Calculated properties

Li2Lu2Pd2PbSi in R3m by mTASK -> theoretical smallest valence-to-conduction band gap at the same k-point 1.018 eV
C2H6Hg in P21/c, no. 14 by r2SCAN+D3(BJ)-ATM -> theoretical smallest valence-to-conduction band gap at the same k-point 4.513 eV
NaLuSe2 in R-3m, no. 166 by HSEsol -> theoretical smallest valence-to-conduction band gap at the same k-point 3.845 eV
SiSe2 in P21/c, -2% uniaxial strain along [010] by LDA -> theoretical smallest valence-to-conduction band gap at the same k-point 2.152 eV
C7H5NO5 in P-1, no. 2, +1.6% isotropic strain within the (100) plane by HSE06+D3 -> theoretical smallest valence-to-conduction band gap at the same k-point 3.653 eV, hole eff. mass (directional harmonic avg.) 2.794 mₑ, strain energy per atom 0.144 meV per atom, half-trace of the in-plane stress tensor (compression negative) 0.244 GPa
chalcopyrite silver gallium sulfide in I-42d, no. 122 by HSE06@PBE -> theoretical smallest valence-to-conduction band gap at the same k-point 2.210 eV [expt.: band gap = 2.62 eV (298 K)]
Y2Sc3GaN6 in P4mm, no. 99, at a pressure of 5 GPa by HLE17 -> theoretical smallest valence-to-conduction band gap at the same k-point 0.708 eV
Sn2SeTe in Cm by B3LYP -> theoretical smallest valence-to-conduction band gap at the same k-point 1.624 eV
InGa7Te2Se6 in P3m1 by HSE06+D3(BJ) -> theoretical smallest valence-to-conduction band gap at the same k-point 0.763 eV
Mg2LaTaO6 in R-3, +2% uniaxial strain along [11-20] by N12 -> theoretical smallest valence-to-conduction band gap at the same k-point 4.159 eV
Cs2RbTl3I6 in C2/m, no. 12 by HSE06 -> theoretical smallest valence-to-conduction band gap at the same k-point 3.889 eV
Ga3AlPAs3 in P3m1 by PBEsol -> theoretical smallest valence-to-conduction band gap at the same k-point 0.815 eV
strontium orthostannate in P42/ncm, no. 138 by LC-ωPBE -> theoretical smallest valence-to-conduction band gap at the same k-point 10.07 eV [expt.: Sr2SnO4 (Cmce): optical gap = 4.6 eV (roughly, at an unstated temperature, by optical absorption)]
Au2In2S3Te in C2, no. 5 by HSE06 -> theoretical smallest valence-to-conduction band gap at the same k-point 1.769 eV, hole eff. mass (directional harmonic avg.) 0.724 mₑ
Li4OBr2 in I4/mmm, +2% biaxial strain in the (110) plane, other dimensions held by r2SCANh -> theoretical smallest valence-to-conduction band gap at the same k-point 6.159 eV
Cd3Zn5S6Te2 in P3m1, no. 156, +1.6% isotropic strain within the (0001) plane by HSE06 -> theoretical smallest valence-to-conduction band gap at the same k-point 1.229 eV, strain energy per atom 4.189 meV per atom, half-trace of the in-plane stress tensor (compression negative) 1.700 GPa
Ba2ZrPdO6 in Fm-3m, no. 225 by PBEsol -> theoretical smallest valence-to-conduction band gap at the same k-point 1.113 eV
Mg2Cd3SeTe4 in Cm, no. 8 by PBEsol -> theoretical smallest valence-to-conduction band gap at the same k-point 1.142 eV
thoreaulite (Ta2SnO6), -4.5% isotropic strain within the (010) plane by DD-RSH-CAM -> theoretical smallest valence-to-conduction band gap at the same k-point 3.259 eV
Sc2Se3 in Fddd, +3% uniaxial strain along [001] by HSE12s -> theoretical smallest valence-to-conduction band gap at the same k-point 1.512 eV [expt.: unstrained Sc2Se3 (Fddd): band gap = 2.13 eV]
Tl2HCl in P4/mmm by HSE06 -> theoretical smallest valence-to-conduction band gap at the same k-point 2.014 eV, hole eff. mass (directional harmonic avg.) 0.332 mₑ
carbon diselenide in Cmce, no. 64 by HSE06+D3(BJ) -> theoretical smallest valence-to-conduction band gap at the same k-point 2.866 eV, median ħω of optical transitions 4.323 eV
Al8Sb7As in Fmm2 by BLYP -> theoretical smallest valence-to-conduction band gap at the same k-point 1.310 eV
Tl4C2Te5Se in C2 by PBEsol -> theoretical smallest valence-to-conduction band gap at the same k-point 0.484 eV